Calculated properties

Q: What does GGA-PBEsol give for HfCo2Si2 (I4/mmm)?
A: The bulk modulus B is 207 GPa.

Task: estimate the PET-OMAD-S (machine-learned potential) result for rock salt RbCl (Fm-3m) (pressurized to 1 GPa).
Answer: bulk modulus B 21 GPa
As measured, RbCl (Fm-3m) at ambient pressure has a bulk modulus of 15.6 GPa (ultrasonic).

Task: estimate the WC result for BaPb3Se4 (Pm-3m) (remark: doubtful: it includes the strain energy of another functional's geometry).
Answer: E_mix (ref. BaSe and PbSe, both Fm-3m) 22.53 meV/atom

Task: estimate the DFT-LDA result for HfPtSi (F-43m).
Answer: long-wavelength refractive index n_∞ averaged over polarisation directions 3.909 and optical anisotropy Δn (n_e − n_o) 0.000

Q: What does GGA-PBEsol give for ScInAlN3 (P3m1)?
A: The static ε_r is 34.1.

Q: What does r2SCAN+D3(BJ) give for zinc-blende ZnSe (F-43m)?
A: The average electron effective mass is 0.13 m0.
As measured, it has an electron mass of 0.16 m_e (cubic).

Task: estimate the PET-OMat-S+D3(BJ) (machine-learned potential) result for NiSi3P4 (I-42m) (ε_biax = -3% in the (001) plane).
Answer: κ_l,avg (300 K) 29.69 W/m-K, in-plane (⊥ c) lattice thermal conductivity at room temperature 29.68 W/m-K, lattice contribution to the c-axis thermal conductivity at room temperature 29.71 W/m-K and mean κ_lat of the monoisotopic crystal at room temperature 30.44 W/m-K
Experimentally, unstrained NiSi3P4 (I-42m) has a thermal conductivity of 10 W/(m K) (polycrystal, 300 K, PPMS thermal transport option).

Task: estimate the GGA-PBEsol result for La3ScN (Pm-3m).
Answer: heat of formation -0.54 eV atom⁻¹